As measured, Ba3Cr2O8 (R-3m) has a = 5.757, c = 21.388 Å (diffraction) and a density of 5.25 g/cm³ (hexagonal, 298 K). Calculations on Ba3Cr2O8 [R-3m, no. 166] with PBE yield a lattice constant a of 5.817 Å, a lattice parameter c of 21.59 Å, a ρ of 5.071 g cm⁻³ and a mean distance to the closest neighbouring atom of 1.935 Å.